Computed values

We ran HSE06 on InBaI$_{3}$ (space group P6$_{3}$/m, no. 176) and found that its calculated energy band gap is 1.34 eV.
We ran r2SCANh on Ga4AsP3 (space group P-43m) and found that its calculated energy band gap is 2.03 eV. In experiments on GaP0.75As0.25 (alloy, F-43m), the band gap is 2.12 eV (300 K, indirect, single-crystal epitaxial film, optical measurement).
When tetragonal perovskite SnTiO$_{3}$ is calculated with HSE06, the calculated energy band gap is 2.03 eV. Measurements on SnTiO3 (R-3) find a band gap of 1.82 eV (powder, diffuse reflectance).
We ran r2SCAN+rVV10 on RuGa$_{2}$CsO$_{6}$ (space group Cmcm, no. 63) and found that its calculated energy band gap is 1.19 eV.
When Pd$_{2}$Li$_{2}$Se (space group Pn$\bar{3}$m, no. 224) is calculated with HSE06, the calculated energy band gap is 0.43 eV.
When PdRb$_{2}$Cs$_{2}$Te$_{2}$Cl$_{2}$ (space group Cmmm, no. 65) is calculated with DD-r2SCANH with spin-orbit coupling, the calculated energy band gap is 1.62 eV.
When ZrHf$_{2}$Si$_{2}$Se (space group Pmmn, no. 59) is calculated with r²SCAN, the calculated energy band gap is 0.00 eV.
When W$_{11}$OsAl$_{8}$O$_{48}$ (space group P1, no. 1) is calculated with r2SCAN0, the calculated energy band gap is 3.48 eV.